First-principles data

## Ga3Na4Ge3O12Br(110) surface (P-43n, No. 218), top layer a half-occupied layer of Na2O2Br, then GaGe, from the bulk band edges
DFT (r2SCAN) results
ionisation energy: 7.45 eV

## ZrCaTeO6(10-12) surface (P-31c, No. 163), top layer O, then O, O and O, from the bulk band edges
hybrid DFT (HSE06) results
ionisation energy: 8.50 eV

## α-manganese telluride(10-10) surface (P63/mmc, No. 194), top layer Te, then 2 Mn, from the bulk band edges
r²SCAN+rVV10 results
ionisation energy: 5.16 eV
measured: MnTe (P63mc): ionisation energy = 5 eV (film, UPS work function plus XPS valence-band maximum)

## TiNi4GeO8(311) surface (F-43m, No. 216), top layer a half-occupied layer of Ni, then 4 O and Ti, from the bulk band edges
r²SCAN+U results
ionisation energy: 5.92 eV

## alpha-MnMoO4-type chromium vanadate(001) surface, top layer 2 O, then Cr (out of CrO) and 2 O, from the bulk band edges
hybrid DFT (HSE06) results
ionisation energy: 8.26 eV

## AgVOF4 (P21/c), (100) surface, ending in F (out of VF) over 2 F, V (out of VF) and AgO, from the bulk band edges
DFT (r2SCAN) results
ionisation energy: 8.14 eV

## Ag2CdSnS4 (Pc), (010) surface, ending in AgCdS2 over SnS, from the bulk band edges
hybrid DFT (HSE06) results
ionisation energy: 6.45 eV

## rubidium metavanadate (RbVO3) (Pbcm, No. 57), (100)-oriented surface, top layer Rb, then O, from the bulk band edges
hybrid DFT (HSE06) results
ionisation energy: 6.17 eV

## PbSb2O6-type calcium metaantimonate(10-10) surface (P-31m, No. 162), top layer a half-occupied layer of CaO2, then Sb, from the bulk band edges
DFT (r2SCAN) results
ionisation energy: 7.59 eV

## Cu2Mg2Ca3As4(10-11) surface (P-3m1, No. 164), top layer As, then Ca, from the bulk band edges
hybrid DFT (HSE06) results
ionisation energy: 3.85 eV

## FeCuLuBaO5(103) surface (P4mm, No. 99), top layer O, then Cu, a half-occupied layer of O and LuO, from the bulk band edges
hybrid DFT (HSE06) results
ionisation energy: 6.46 eV

## selenium disulfide (SeS2) (P1, No. 1), (100)-oriented surface, top layer S, then 2 Se, from the bulk band edges
hybrid DFT (HSE06) results
ionisation energy: 6.14 eV

## SnGe2O6(100) surface (C2/c, No. 15), top layer O, then O and Ge, from the bulk band edges
hybrid DFT (HSE06) results
ionisation energy: 8.95 eV

## Fe4CaO6(130) surface (Cmcm, No. 63), top layer a half-occupied layer of CaO, then O, from the bulk band edges
r²SCAN+U results
ionisation energy: 3.62 eV

## LiLa2IrO6 (P21/c), (011) surface, ending in 2 Li over O, from the bulk band edges
hybrid DFT (HSE06) results
ionisation energy: 4.33 eV

## FePS(010) surface (P21/c, No. 14), top layer PS, then 2 Fe, from the bulk band edges
DFT (r2SCAN) results
ionisation energy: 5.48 eV